Q: What does DFT-PBEsol give for AuRb3I4 (space group Cmmm)?
A: The bulk modulus B0 is 7 GPa.

Q: What does DFT-PBEsol give for Ga2CuRh3 (space group P-3m1)?
A: The calculated E_gap is 0.0 eV.

Q: What does DFT-r2SCAN give for MgHgTe2 (space group I-42d) (at 2 GPa)?
A: The lattice parameter a is 6.397 Å, the unit cell dimension c is 12.91 Å, the density ρ is 6.035 g/cc, the nearest-neighbor distance averaged over all atoms is 2.764 Å, the shortest Hg–neighbor distance in the first coordination shell is 2.809 Å and the distance from mercury to the furthest atom in its first coordination sphere is 2.809 Å.

Task: estimate the r²SCAN+SOC result for W2B (space group I4/mcm) (+4.5% uniaxial strain along [100]).
Answer: cell volume per atom 12 Å³ per atom
Experimentally, unstrained W2B (I4/mcm) has a volume of 12.26 Å³/atom (diffraction).

Task: estimate the PET-OMat-S (machine-learned potential) result for CaIrO3-type MgGeO3 (uniaxial strain ∥ [010]: +1.5%).
Answer: energy difference ΔE with respect to the unstrained lattice 1.917 meV per atom and longitudinal stress in uniaxial tension (+) or compression (−) 4.345 GPa

Q: What does PET-OMAD-S (machine-learned potential) give for InB4P4Sb (space group Imm2)?
A: The wavenumber of the lowest-lying optical phonon at the Brillouin zone centre (negative if imaginary) is 63.03 cm^-1.

Task: estimate the r²SCAN+SOC result for Zn2CaK2Te4 (space group C2/m).
Answer: calculated E_gap 1.5 eV

Task: estimate the DFT-r2SCAN result for Al3GaN4 (space group P-43m) (biaxial ε∥ = +1.5%, (111) plane).
Answer: lattice parameter a 4.437 Å, density ρ 3.930 g/cc, nearest-neighbor distance averaged over all atoms 1.904 Å, shortest N–neighbor distance in the first coordination shell 1.894 Å, distance from nitrogen to the furthest atom in its first coordination sphere 1.971 Å and perpendicular strain ε⊥ along the (111) normal -0.540 %

Q: What does WC give for In2ScYN4 (space group C2/m) (biaxial ε∥ = +2.4%, (001) plane)?
A: The calculated lowest direct band-gap energy E_dir is 1.738 eV.

Task: estimate the DFT-PBEsol result for BiIn4Sb3 (space group P-43m) (uniaxial strain ∥ [001]: +0.8%).
Answer: cell volume per atom 36 Å³ per atom

Q: What does PBEsol+DMFT give for Fe2MnGd2 (space group Immm) (external pressure of 2.5 GPa)?
A: The maximum dynamically screened moment of a d shell in the paramagnetic state is 0.702 Bohr magnetons, the maximum short-time (τ = 0) d-shell moment is 2.183 Bohr magnetons and the quasiparticle mass renormalisation is 1.743.

Q: What does DFT-r2SCAN give for ZnBeSTe (space group R3m) (uniaxial strain ∥ [0001]: -0.8%)?
A: The energy difference ΔE with respect to the unstrained lattice is 0.536 meV per atom and the longitudinal stress in uniaxial tension (+) or compression (−) is -0.999 GPa.

Q: What does DFT-r2SCAN give for Sn2In (space group C2/m)?
A: The ΔEf is 0.2 eV/atom.

Task: estimate the DFT-HSE06 result for ReAlSn (space group I4mm).
Answer: ΔEf -0.1 eV/atom

Task: estimate the DFT-r2SCAN result for PtRhSc2 (space group P4/mmm).
Answer: density ρ 9.398 g/cc, nearest-neighbor distance averaged over all atoms 2.807 Å, lattice parameter a 3.247 Å, unit cell dimension c 6.503 Å and average Pt-site bond length (14 nearest neighbors) 3.007 Å

Q: What does r²SCAN+D3(BJ) give for Ga7InSe6S2 (space group P3m1) (external pressure of 0.5 GPa)?
A: The lattice parameter a is 3.732 Å, the unit cell dimension c is 31.74 Å, the density ρ is 4.949 g/cc, the nearest-neighbor distance averaged over all atoms is 2.440 Å, the shortest Ga–neighbor distance in the first coordination shell is 2.371 Å and the distance from gallium to the furthest atom in its first coordination sphere is 2.600 Å.

Task: estimate the MACE-MPA-0 (machine-learned potential) result for MoVF6 (space group R-3).
Answer: C44 49.80 GPa, Poisson's ratio νH in the Hill approximation 0.227, polycrystalline longitudinal sound velocity 4.688 km/s, vt (polycrystal) 2.786 km/s and Debye temperature from elastic constants 378.1 K

Task: estimate the DFT-r2SCAN result for CaCsBrCl2 (space group P4/mbm).
Answer: cell volume per atom 33 Å³ per atom

Q: What does PET-MAD-S 1.6 (machine-learned potential) give for Hg3Cd3Se2Te4 (space group Cm)?
A: The ΔEf is -0.4 eV/atom.

Q: What does DFT (LDA) give for La2CaSe3 (space group P-3m1)?
A: The cell volume per atom is 26 Å³ per atom.

Task: estimate the DFT-r2SCAN result for In3AlAs2Sb2 (space group Pmm2).
Answer: lattice parameter a 4.395 Å, cell parameter along the b axis 4.418 Å, unit cell dimension c 12.44 Å, density ρ 5.258 g/cc and nearest-neighbor distance averaged over all atoms 2.665 Å

Task: estimate the DFT-PBEsol result for Hg3In3As2PSe3 (space group Cm) (+4.5% biaxial strain in the (010) plane).
Answer: wavenumber of the lowest-lying optical phonon at the Brillouin zone centre (negative if imaginary) 28.87 cm^-1

Task: estimate the PBEsol+DMFT result for TiHf3Se5Te3 (space group P3m1) (external pressure of 8 GPa).
Answer: maximum dynamically screened moment of a d shell in the paramagnetic state 0.073 Bohr magnetons, maximum short-time (τ = 0) d-shell moment 1.525 Bohr magnetons and quasiparticle mass renormalisation 1.053

Q: What does DFT-PBEsol give for Mg4ZnS5 (space group I-4m2) (remark: without LO-TO splitting)?
A: The ω_max(Γ) is 416 cm^-1.

Q: What does BEEF-vdW give for AlCa4As (space group P4/mmm)?
A: The wavenumber of the lowest-lying optical phonon at the Brillouin zone centre (negative if imaginary) is 67.85 cm^-1.

Q: What does SevenNet-l3i5+D3(BJ) (machine-learned potential) give for BiZnI (space group Cmcm) (remark: doubtful: it relaxed to a cell whose proportions differ from the given one's by over 8%)?
A: The cell volume per atom is 35 Å³ per atom.

Q: What does HSE12 give for Mg2STe (space group R3m)?
A: The calculated E_gap is 2.6 eV.

Q: What does PET-MAD-S 1.6 (machine-learned potential) give for SnGe8Si3 (space group Pmm2) (remark: without LO-TO splitting)?
A: The ω_max(Γ) is 461 cm^-1.

Q: What does PBEsol+SOC give for AlIr2TaSr (space group I-4m2)?
A: The near-Fermi-level density of states (DOS, window half-width ≈ 0.2 eV) is 0.695 states/eV per atom.

Task: estimate the DFT-r2SCAN result for Ge6S3Se2Te (space group C2/m).
Answer: ΔEf -0.1 eV/atom

Task: estimate the DFT-PBEsol result for Ru3Ta (space group P63/mmc).
Answer: cell volume per atom 14 Å³ per atom

Q: What does DFT-HSE06 give for Au2YGe2 (space group I4/mmm) (external pressure of 9 GPa)?
A: The cell volume per atom is 18 Å³ per atom.